According to BEEF-vdW, hexagonal ZnS has an elastic constant C33 of 132 GPa, an elastic constant C44 of 27.2 GPa and an elastic constant C66 of 31.5 GPa. Experiment gives it a C33 of 138 GPa (single crystal, ultrasonic), a C44 of 28.6 GPa and a C66 of 32.4 GPa.
At the G0W0 from PBE level, CsIO3 (No. 160) (based on the r2SCAN crystal structure) shows a computed band gap of 5.2 eV. When it is measured, the band gap is 4.2 eV (powder).
At the r2SCAN-L level, zinc-blende GaP (No. 216) shows a volume of 20 Å³ per atom. As measured, it has a volume of 20.24 Å³/atom (diffraction).
According to PBEsol, ZrS3 (P21/m) (remark: the highest polar mode's) has a TO phonon at Γ of 511 cm⁻¹.
At the r2SCAN, corrected for spin-orbit coupling level, Heusler Ni2MnSn (No. 225) shows an energy of formation of -0.2 eV per atom. Measurements on it find a formation enthalpy of -118.8 kJ/mol (298 K, direct reaction calorimetry).
According to PBE, CdSiP2 (I-42d) has a lattice constant a of 5.720 Å and a lattice constant c of 10.588 Å. As measured, it has a = 5.678 Å.
According to PBE, LaAu2Ge2 (No. 139) has a volume of 21 Å³ per atom.
At the r²SCAN level, Tl-2212 (Tl2Ba2CaCu2O8) (remark: in its own antiferromagnetic order) shows a net moment of 0.0 μB per atom.